NH5VSe2O7 (P21/m) was studied in r2SCAN+U, where its mean atomic volume equals 10.3 Å^3/atom. Experimentally, it has a volume of 10.30 Å³/atom (diffraction).

rhombohedral SbAsP₂ (R3m, #160) was studied in r2SCAN+rVV10, where its mean atomic volume equals 22.4 Å^3/atom.

Ba3CaTe4 (Cmmm) was studied in r2SCAN+rVV10, where its mean atomic volume equals 40.4 Å^3/atom.

Within r2SCAN+rVV10, MnPdTe6 (R-3) is found to have a mean atomic volume of 25.7 Å^3/atom.